DFT results

HgMnRb₂F₆ (space group #225)
functional: PBE
E_f: -2.34 eV per atom

CoPd (space group P-6m2), (11-20) surface, 5.3 Å film
functional: PBEsol
electron work function: 4.66 eV

ordered Sn₀.₂Si₀.₈C (space group #160), neutral Cuᵢ, 40-atom cell, from the pure elements
functional: SevenNet-l3i5 (machine-learned potential)
ΔEf: 3.09 eV

AgAsO2 (space group C2), (001) surface, 18.9 Å film
functional: PBEsol
average nearest-neighbor distance: 1.898 Å
height difference between the highest and lowest nuclei in the film: 16.51 Å
shortest interatomic distance: 1.716 Å

Mg3ZnGe4Te12 (space group Pm)
functional: HSE06
calculated band gap: 0.30 eV

alpha-Sn (space group #227)
functional: LDA
cell volume per atom: 34.3 Å3/atom
observed: volume 34.19 Å³/atom (diffraction)

(001)-oriented Sn₂ZnO₅ surface (space group #63), 10.4 Å film
functional: PBE
valence band maximum below the vacuum level: 6.58 eV

Lu₄SO₅ (space group #5)
functional: PBEsol
calculated band gap: 3.43 eV

Al₅Mo (space group #182), Zn_Al (site 1 of 3), 1 in 30
functional: LDA
DOS within ~0.4 eV of EF: 0.202 states/eV per atom

thortveitite (Sc2Si2O7) (space group C2/m), (110) surface, 10.2 Å film
functional: PBE
remark: doubtful: it includes the strain energy of another functional's geometry
γ_surf: 0.80 J/m^2

WGe2 (space group Immm), under +0.8% of biaxial strain in the (100) plane
functional: PBE
DOS within ~0.4 eV of EF: 0.298 states/eV per atom

Ga₆In₂Se₅S₃ (space group #156), Cd_Ga (site 2 of 6), 16.7% Cd
functional: PBE+D3(BJ)
calculated gap between the highest occupied and lowest unoccupied levels: 0.000 eV
calculated maximum bandgap in the neighbourhood of the Fermi energy: 0.207 eV

VO₂(R), (001)-oriented surface, 5.7 Å film
functional: PBE
γ_surf: 0.97 J/m^2

rutile-type CaBr2 (space group P42/mnm), (001) surface, 6.6 Å film
functional: PBE
valence band maximum below the vacuum level: 6.24 eV

TiZrHf₂O₈ (space group #121), neutral Zr_Hf, 24-atom cell
functional: LAK
calculated maximum bandgap in the neighbourhood of the Fermi energy: 3.924 eV
calculated gap between the highest occupied and lowest unoccupied levels: 3.924 eV

TiZrSrBaO₆ (space group #84), Hf_Zr, 1 in 4
functional: LDA
remark: doubtful: it includes the strain energy of another functional's geometry
ΔE_sub: -0.41 eV

Eu₄Cl₅F₃ (space group #215)
functional: PBE
remark: doubtful: it includes the strain energy of another functional's geometry
EuF₂–EuCl₂ mixing energy (Fm3̄m endmembers as reference): 135.9 meV atom⁻¹

(110)-oriented zinc-blende GaAs surface, 4.1 Å film
functional: PET-MAD-S 1.6 (machine-learned potential)
γ_surf: 0.55 J/m^2
observed: surface energy 0.86 J/m² (zinc-blende, (110) face)

2H-WTe₂, freestanding sheet, 1 layer
functional: optB88-vdW
valence band maximum below the vacuum level: 4.75 eV

ordered Ga₀.₅Al₀.₅N (space group #166)
functional: PBE
mean electronic dielectric constant ε∞: 6.506
observed: Ga0.5Al0.5N (alloy, P63mc): electronic permittivity 4.4 (film, in the basal plane, infrared ellipsometry)

Al₄Sb₂AsP (space group #111)
functional: PET-OMat-S (machine-learned potential)
G_VRH: 34.37 GPa
modulus of elasticity (Hill average): 86.40 GPa
highest Gamma-point phonon wavenumber of the calculated cell: 364.0 cm^-1
Al₄Sb₃P–Al₄As₃P mixing energy (P4̄3m endmembers as reference): 18.36 meV atom⁻¹

HgCuBa₂S₄ (space group #123), Bi_Hg, 1 in 4
functional: r²SCAN+SOC
remark: doubtful
DOS within ~0.4 eV of EF: 0.205 states/eV per atom

ordered Na₀.₅Li₀.₅Pd₃ (space group #12), under +2% of biaxial strain in the (001) plane ({101} on the underlying tetragonal axes)
functional: rSCAN
DOS within ~0.4 eV of EF: 0.950 states/eV per atom

(100)-oriented TiWO₄ surface (space group #44), 6.0 Å film
functional: r2SCAN
EA: 3.88 eV

wurtzite GaN, neutral Fᵢ, 36-atom cell, Ga-rich
functional: PBEsol
ΔEf: 1.21 eV

SnGe₃Si₈ (space group #156)
functional: PBE
calculated gap between the highest occupied and lowest unoccupied levels: 0.088 eV

(110)-oriented MnCoFe₂ surface (space group #123), 5.9 Å film
functional: PET-OMat-S (machine-learned potential)
γ_surf: 2.45 J/m^2

Ga₄Na (space group #139)
functional: PBE
DOS within ~0.4 eV of EF: 0.231 states/eV per atom

(100)-oriented PtTiSiGe surface (space group #31), 7.3 Å film
functional: LDA
electron work function: 4.62 eV

Ni₃Co₂Gd (space group #65)
functional: PBEsol
remark: not the ground state
E_f: -0.21 eV per atom

GaAl₃Eu (space group #107)
functional: PBE
DOS within ~0.4 eV of EF: 0.738 states/eV per atom
spin polarisation near the Fermi level: 52.24 %
maximum local spin moment: 6.546 Bohr magnetons
EuGa₄–EuAl₄ mixing energy (I4/mmm endmembers as reference): -34.96 meV atom⁻¹

MoWS₂Te₂ (space group #8), freestanding sheet, 1 layer
functional: r²SCAN+D3(BJ)
electron band mass: 0.62 m_e